compound  space group  system  theory  remark  result  lab value
GaNiMnO₄  Imma  -  PBE+U  -  volume 10.9 Å³ per atom  -
PbBaO₂S  P4/mmm  -  MACE-MPA-0 (machine-learned potential)  -  formation energy -1.40 eV per atom  -
ordered Hf₀.₅Ti₀.₅O₂  R3̄m  -  PBE  -  formation energy -3.03 eV per atom  HfTiO4 (orthorhombic alpha-PbO2 type, disordered, Pbcn): formation enthalpy = -2034 kJ/mol (powder, 298 K, oxide-melt solution calorimetry with tabulated oxide enthalpies)
WZrSi₄  C2/m  in the unit cell of NbWSi₄  LDA  -  density of states within about 0.2 eV of the Fermi level 0.312 states/eV per atom  -
Cd₄TiCaSb₄  P2/m  +2.4% [010] uniaxial strain  PBEsol  -  volume 26.0 Å³ per atom  -
AlRuY₂O₆  Fm3̄m  under an applied pressure of 20 GPa  PBE  -  volume 10.2 Å³ per atom  -
Sn₂LaKO₆  P4/mmm  -  PBEsol  -  volume 13.4 Å³ per atom  -
SiC  Amm2  +3% biaxial strain in the (001) plane, other dimensions held  GLLB-SC  -  calculated smallest direct gap 0.857 eV  unstrained SiC (3C, F-43m): smallest direct gap = 6.0 eV (298 K)
Sn2S2SeTe  P3m1  -  PBE+D3(BJ)  -  formation energy -0.17 eV per atom  -
AlYSc₂N₄  Cm  -  PBE  without LO-TO splitting  highest zone-center phonon frequency 629 cm⁻¹  -
cadmium iodide  -  nanosheet  HSE06  -  electron affinity 3.61 eV  -
PdFe₂Ru  P4/mmm  under an applied pressure of 6 GPa  PBEsol  doubtful  net magnetic moment 0.00 μB per atom  -